With non-SCC DFTB+LJ (tight binding), we obtain for C24H20Si (space group P-421c) (+1% biaxial strain in the (110) plane) a calculated bandgap energy of 5.20 eV.

Calculations on CsPrCdSe3 (space group Cmcm) with PBEsol yield a V/N of 31.9 Å³ per atom. Experiment gives CsPrCdSe3 (Cmcm) a volume of 32.43 Å³/atom (153 K, diffraction).